DFT results

r2SCAN predicts that PbRe₂O₆ (R-3m, No. 166) (uniaxially strained by +2.4% along [0001]) (remark: doubtful) has a density of states N(E) averaged over approximately E_F ± 0.4 eV of 0.388 states/eV per atom.
r2SCAN predicts that CoAgCu (P3m1, No. 156) has a density of states N(E) averaged over approximately E_F ± 0.4 eV of 0.542 states/eV per atom and a largest single-site spin moment (m_max) of 2.043 Bohr magnetons.
PBEsol gives VMo3Ge4Si4 (Imm2) a density of states N(E) averaged over approximately E_F ± 0.4 eV of 0.301 states/eV per atom.
PBE predicts that Ti₈C₅ (R-3m, No. 166) ((0001) in-plane biaxial strain of -2.25%) has a density of states N(E) averaged over approximately E_F ± 0.4 eV of 0.509 states/eV per atom, a strain energy of 17.06 meV per atom and an average in-plane stress (tensile positive) of -9.997 GPa.
GFN1-xTB (tight binding) gives GaB5N4As2 (P3m1) a density of states N(E) averaged over approximately E_F ± 0.4 eV of 0.096 states/eV per atom.
r2SCAN predicts that CrTiHfN3 (P3m1) has a density of states N(E) averaged over approximately E_F ± 0.4 eV of 0.271 states/eV per atom and a largest single-site spin moment (m_max) of 2.475 Bohr magnetons.
PBEsol gives HfZrTi2Si8 (Amm2) (-2% biaxial strain in the (001) plane) a density of states N(E) averaged over approximately E_F ± 0.4 eV of 0.255 states/eV per atom, a strain energy of 12.88 meV per atom and an average in-plane stress (tensile positive) of -6.925 GPa.
PBE+D3(BJ) gives Mo3NbS8 (Pmm2) a density of states N(E) averaged over approximately E_F ± 0.4 eV of 0.240 states/eV per atom.
PBE gives ZrPtGe (P-43m) a density of states N(E) averaged over approximately E_F ± 0.4 eV of 0.674 states/eV per atom.
RPBE predicts that NbW₃S₈ (P-6m2, No. 187) (+2% uniaxial deformation along [0001], cell otherwise fixed) has a density of states N(E) averaged over approximately E_F ± 0.4 eV of 0.188 states/eV per atom.
PBEsol predicts that GeSi9C2 (Pm) has a density of states N(E) averaged over approximately E_F ± 0.4 eV of 0.102 states/eV per atom.
TPSS gives ordered Hf₀.₅Zr₀.₅H₂ (Fd-3m, No. 227) a density of states N(E) averaged over approximately E_F ± 0.4 eV of 0.341 states/eV per atom.
PW91 predicts that MnFeIn₄O₈ (F-43m, No. 216) (under biaxial strain of +2% in the (001) plane, other dimensions fixed) (remark: not the ground state; doubtful) has a density of states N(E) averaged over approximately E_F ± 0.4 eV of 0.228 states/eV per atom and a spin polarization P close to the Fermi level of -89.89 %.
PBE gives Ta₂W₃VC₆ (Cm, No. 8) a density of states N(E) averaged over approximately E_F ± 0.4 eV of 0.535 states/eV per atom.
PBE predicts that Sr₂MoO₄ (I4/mmm, No. 139) (same cell size and shape as Sr₂MnO₄) has a density of states N(E) averaged over approximately E_F ± 0.4 eV of 0.288 states/eV per atom.
PBE gives Sb₂TaMoO₈ (I-4, No. 82) (remark: doubtful) a density of states N(E) averaged over approximately E_F ± 0.4 eV of 0.183 states/eV per atom and a largest single-site spin moment (m_max) of 0.412 Bohr magnetons.
PBE predicts that ordered Ta₅Ge₁.₅Si₁.₅ (Fmm2, No. 42) (+3% uniaxial deformation along [001], cell otherwise fixed) has a density of states N(E) averaged over approximately E_F ± 0.4 eV of 0.515 states/eV per atom, a strain energy of 16.01 meV per atom and a uniaxial stress (+ tensile, − compressive) of 10.14 GPa.
PBE+D3(BJ) predicts that WSeTe (Pm, No. 6) has a density of states N(E) averaged over approximately E_F ± 0.4 eV of 0.282 states/eV per atom.
LDA predicts that Ge₆SiC₅ (Cm, No. 8) has a density of states N(E) averaged over approximately E_F ± 0.4 eV of 0.207 states/eV per atom.
PBE gives YFe₆Ga₆ (Immm, No. 71) (same cell size and shape as HfFe₆Ga₆) a density of states N(E) averaged over approximately E_F ± 0.4 eV of 0.521 states/eV per atom, a spin polarization P close to the Fermi level of -24.14 % and a largest single-site spin moment (m_max) of 1.861 Bohr magnetons. Experiment gives unstrained YFe6Ga6 (alloy, I4/mmm) an ordered moment of 1.68 μB (for Fe, 15 K, neutron powder diffraction).
LDA gives Ti₄TaNb₂Al₉ (Pmmm, No. 47) ((010) in-plane biaxial strain of +1%) a density of states N(E) averaged over approximately E_F ± 0.4 eV of 0.628 states/eV per atom, a strain energy of 2.565 meV per atom and an average in-plane stress (tensile positive) of 2.793 GPa.
LDA predicts that Au₆SbAsO₈ (P23, No. 195) has a density of states N(E) averaged over approximately E_F ± 0.4 eV of 0.456 states/eV per atom.
vdW-DF gives V3ReS6Se2 (P3m1) a density of states N(E) averaged over approximately E_F ± 0.4 eV of 0.563 states/eV per atom, a spin polarization P close to the Fermi level of -17.24 % and a largest single-site spin moment (m_max) of 0.805 Bohr magnetons.
SCAN predicts that SrPb3 (Pm-3m) has a density of states N(E) averaged over approximately E_F ± 0.4 eV of 0.460 states/eV per atom.
PBE predicts that Ta3Si3C4Ge2 (P3m1) (at 20 GPa) has a density of states N(E) averaged over approximately E_F ± 0.4 eV of 0.369 states/eV per atom.
LDA gives MoReS₂Se₂ (Cm, No. 8) (uniaxially strained by -0.8% along [010]) a density of states N(E) averaged over approximately E_F ± 0.4 eV of 0.389 states/eV per atom.
r2SCAN predicts that Ba₃ZrPb₂O₉ (P4/mmm, No. 123) (remark: doubtful) has a density of states N(E) averaged over approximately E_F ± 0.4 eV of 0.028 states/eV per atom.
PBE predicts that Ti₂AlO₄ (Fd-3m, No. 227) (pressurized to 6 GPa) has a density of states N(E) averaged over approximately E_F ± 0.4 eV of 0.475 states/eV per atom.
rev-vdW-DF2 gives TaVN2 (P-6) (+1.5% uniaxial strain along [0001]) (remark: doubtful) a density of states N(E) averaged over approximately E_F ± 0.4 eV of 0.254 states/eV per atom.
revPBE+D3(BJ) predicts that CuGe₂N₃ (Cmc2₁, No. 36) (under biaxial strain of -2.4% in the (001) plane, other dimensions fixed) has a density of states N(E) averaged over approximately E_F ± 0.4 eV of 0.031 states/eV per atom.
LDA gives AlB₅As₆ (Amm2, No. 38) (remark: doubtful) a density of states N(E) averaged over approximately E_F ± 0.4 eV of 0.068 states/eV per atom.
PBE gives La₅Pb₃ (P6₃/mcm, No. 193) ((0001) in-plane biaxial strain of -1.2%) a density of states N(E) averaged over approximately E_F ± 0.4 eV of 1.038 states/eV per atom, a strain energy of 3.149 meV per atom and an average in-plane stress (tensile positive) of -1.206 GPa.